DFT results

crystal & space group & system & theory & remark & result & experiment \\
\hline
VPd3 & P63/mmc & - & SevenNet-l3i5 (machine-learned potential) & - & elastic stiffness coefficient c44 30.23 GPa; Poisson's ratio νH in the Hill approximation 0.377; vL (polycrystal) 4.714 km s⁻¹; transverse elastic wave velocity in the polycrystal 2.094 km s⁻¹; Debye characteristic temperature from elastic data 286.4 K & VPd3 (I4/mmm): longitudinal speed of sound = 5.14 km/s (by ultrasonic measurement, on a polycrystal), transverse speed of sound = 2.66 km/s (by ultrasonic measurement, on a polycrystal) \\
Ti3InS6 & P-3m1 & S-site O (site 1 of 3), 1 in 24 & r2SCAN+rVV10 & - & a-axis length 3.383 angstrom; cell length c 19.66 angstrom; mean dopant–neighbour distance over the 3 closest atoms 2.001 angstrom; relative change in volume per atom -1.044 % & - \\
K3Ir2O6 & R-3 & K-site Rb, 1 in 12 & r2SCAN & - & substitutional energy 0.1 eV & - \\
Mg2SiO4 & Fddd & - & r2SCAN & - & cell volume per atom 10 Å³ per atom & Mg2SiO4 (Pnma): volume = 10.34 Å³/atom (diffraction) \\
Ti2MoAl3 & - & (100) film, about 8 Å thick (on the ordered crystal's own axes), with Ge for the outermost Al & r2SCAN & - & DOS within ~0.2 eV of EF 0.610 states/eV per atom & - \\
antimony(III) sulfide (Sb2S3) & P-1 & atomically thin sheet, 1 layer & HSE12s & - & ionization energy 6.2 eV & - \\
RuCuO4 & P21/c & - & SevenNet-0 (machine-learned potential) & - & G_VRH 37.90 GPa; polycrystalline Young's modulus (Hill) 104.3 GPa; Poisson's ratio νH in the Hill approximation 0.375; vL (polycrystal) 5.616 km s⁻¹; transverse elastic wave velocity in the polycrystal 2.508 km s⁻¹; Debye characteristic temperature from elastic data 384.7 K & - \\
D03 Fe3Ga & Fm-3m & Ru substituting for Fe (next to 8 Fe), 1 in 24 & PBEsol & - & DOS within ~0.4 eV of EF 1.016 states/eV per atom; spin polarisation near the Fermi level -23.56 %; net μ_spin per cell 46.33 Bohr magnetons; largest local magnetic moment (spin contribution) 2.465 Bohr magnetons & - \\
InGa2AlP4 & P3m1 & - & HSE06 & - & a-axis length 3.930 angstrom; cell length c 12.98 angstrom; D_calc 3.876 g/cm³; mean distance to the closest neighbouring atom 2.390 angstrom; min. internuclear distance 2.362 angstrom & - \\
stannite CZGS & - & Zn-site Te, 1 in 5 & DD-r2SCANH & - & calculated maximum gap around the Fermi energy 1.617 eV; calculated energy gap between occupied and unoccupied states 1.617 eV & undoped Cu2ZnGeS4 (stannite, I-42m): band gap = 2.25 eV (300 K, direct) \\
Ba5SrTa2N6 & Amm2 & - & HSE06 & doubtful & orientationally averaged effective hole mass (harmonic average) 2.497 mₑ & - \\
Cd5S3Te2 & Cm & Te-site Br, 1 in 6 & HSE06 & - & calculated maximum gap around the Fermi energy 1.130 eV; calculated energy gap between occupied and unoccupied states 0.000 eV & CdS0.6Te0.4 (alloy): optical gap = 1.54 eV (film, direct allowed transition, Tauc plot) \\